{"compound": "CsLiWO₄", "space_group": "Cc", "method": "DFT-r2SCAN", "magnetic moment [μB per atom]": 0.0}
{"compound": "Lu₂H₂SeI₂", "space_group": "Imm2", "method": "r2SCAN+D3", "magnetic moment [μB per atom]": 0.0}
{"compound": "Mg₆PdAl₂", "space_group": "P-62m", "method": "DFT-r2SCAN", "enthalpy of formation [eV atom⁻¹]": -0.2}
{"compound": "Tl₂TeO₃", "space_group": "Cm", "experiment": "Tl2TeO3 (Pban): volume = 20.17 Å³/atom (298 K, diffraction)", "method": "r2SCAN+rVV10", "mean atomic volume [Å³ per atom]": 21}
{"compound": "LiZr₂N₂Br₂", "space_group": "R-3m", "method": "rev-vdW-DF2", "enthalpy of formation [eV atom⁻¹]": -1.6}
{"compound": "Zn₂AsPSe₆", "space_group": "R3", "method": "r2SCAN+rVV10", "ρ [g/cm³]": 5.07, "energy above the convex hull of competing phases [meV/atom]": 72, "cohesive energy per atom [eV atom⁻¹]": 2.94}
{"compound": "KMgC₃Sb", "space_group": "P-3m1", "method": "r2SCAN+rVV10", "mean atomic volume [Å³ per atom]": 19}
{"compound": "K₃BN₂", "space_group": "R-3c", "method": "DFT-r2SCAN", "enthalpy of formation [eV atom⁻¹]": -0.6}